DFT results

crystal  symmetry  case  theory  average volume per atom [Å³/atom]  experiment
LaBiTc2O10  Pc, No. 7  -  r2SCANh  16.1  -
BiCuTeSe  R3m  -  PBEsol  27.0  -
Zn2Ge2Sb3As  C2, No. 5  -  r2SCAN  26.9  -
BeGa2SnAs4  I-42m, No. 121  -  r2SCAN  22.5  -
BaNiF6  R-3m, No. 166  -  r2SCAN+rVV10  13.2  -
ScPtAs  F-43m, No. 216  -  r2SCAN  19.2  -
CdZnGeSiAs4  I-4  -  r2SCAN  23.3  -
InS  C2/c, No. 15  -  r2SCAN  28.0  InS (Pnnm): volume 23.29 Å³/atom (diffraction)
TlNbI3Br2Cl  P1, No. 1  -  r2SCAN+rVV10  36.3  -
FeThTe  F-43m, No. 216  NM calculation  r2SCAN  22.6  -
CsIn(TeO3)BrCl  P-1, No. 2  -  HSE06  26.5  -
Be2Ge3O8  Pmn2_1, No. 31  -  r2SCAN  8.8  -
Sr3W2O9  C2, No. 5  -  r2SCANh  12.8  -
W2Tc3Al  P4/mmm, No. 123  -  r2SCAN  14.8  -
Cs2(NO3)(N3)  Pmc2_1, No. 26  -  r2SCAN+rVV10  18.6  -
GdAu3O6  P31m, No. 157  -  HSE06  13.4  -
NOF  Pnma, No. 62  -  r2SCAN+rVV10  13.2  -
Sc4AlO3  P63/mmc  -  r2SCAN  13.3  -
Rb2LiSi4As5Te2  Cmc2_1, No. 36  -  LDA  26.3  -
GaGe2SbTe6  P-31c, No. 163  -  r2SCAN+rVV10  31.0  -
MnRuAl3  P3m1  -  r2SCAN  16.1  -
KZr5N6  P-6m2, No. 187  -  r2SCAN  13.1  -
BaLa2WO7  P2_1/c, No. 14  -  r2SCAN+rVV10  14.5  -
MgIn2SiAs4  I-4, No. 82  -  HSE06  25.8  -
CrC2O4F6  R-3m  -  r2SCAN+rVV10  15.1  -
RuP3  Im-3, No. 204  -  r2SCANh  16.0  -
TiCoB  P-62m  -  r2SCAN  10.1  -
MgSnAsP  Cc, No. 9  -  r2SCAN  26.3  -
D024 ZrPt3  P6_3/mmc, No. 194  -  r2SCAN+rVV10  16.1  ZrPt3 (Pm-3m): volume 15.88 Å³/atom (diffraction)
ThSn4  P4/mmm, No. 123  -  r2SCAN  27.6  -
Ba2CaFeMo2O9  Pc, No. 7  -  r2SCAN  12.9  -
Hg2MoO4  P2_1/c, No. 14  -  HSE06  19.7  -